DFT results

We ran DFT-PBEsol on AgNa4Cl5 [Immm] and found that its theoretical E_g (direct) is 2.937 eV.
When CoCu4Ag4 [I4/mmm] is calculated with DFT-r2SCAN (remark: not the ground state), the magnetic moment per atom is 0.2 μ_B/atom.
When ReIr3 [P6_3/mmc] is calculated with DFT-PBEsol, the ΔE_f is -0.1 eV/atom.
When Sc2VAsO8 [I-4] (+2% uniaxial strain along [001]) is calculated with DFT-r2SCAN, the strain energy is 2.115 meV atom⁻¹ and the σ (uniaxial, tension positive) is 3.495 GPa.
We ran r2SCAN+rVV10 on Cr3Sn [Pm-3n] (same cell size and shape as Mo3Sn) and found that its magnetic moment per atom is 2.5 μ_B/atom.
When Li2CaAg2As2 [R-3m] (+0.75% [0001] uniaxial strain) is calculated with DFT-r2SCAN, the mean atomic volume is 19 Å³/atom.
When Rb2InBiI6 [Fm-3m] is calculated with evGW0@r2SCAN, the theoretical band gap is 1.1 eV.
We ran DFT-r2SCAN on ZrTi3Si2 [Fmm2] and found that its a is 5.027 Å, its length of lattice vector b is 8.980 Å, its unit-cell edge length c is 8.751 Å, its density ρ is 4.893 g/cm³ and its average nearest-neighbor distance ⟨d_NN⟩ is 2.619 Å.
When HfTiS3Se [Cm] (under +1.8% shear between [001] and [010]) is calculated with HSE06+D3, the theoretical band gap is 0.9 eV.
When BeHgMgS3 [Imm2] is calculated with rSCAN, the m_e* is 0.24 m_e.
We ran OFR2 on BaPbO2 [P4/mmm] and found that its harmonic mean of the directional hole effective masses is 0.169 m_e.
When K2TaNbO6 [Cm] is calculated with evGW0@r2SCAN, the theoretical E_g (direct) is 3.998 eV.
When NdCuPb [P6_3/mmc] is calculated with TASK (remark: not the ground state), the magnetic moment per atom is 1.2 μ_B/atom.
We ran r2SCAN+rVV10 on WMoSe4 [Cmm2] and found that its theoretical E_g (direct) is 1.498 eV. Experimentally, WMoSe4 (alloy, P63/mmc) has a smallest direct gap of 1.56 eV (optical absorption at room temperature).
We ran DFT-PBEsol on Fe3CoNi4 [C2/m] (on the lattice of Fe3CoPd4) and found that its maximum site-projected spin moment is 2.888 Bohr magnetons.
We ran LDA+U on double perovskite Ba2CdWO6 [Fm-3m] and found that its mean atomic volume is 14 Å³/atom.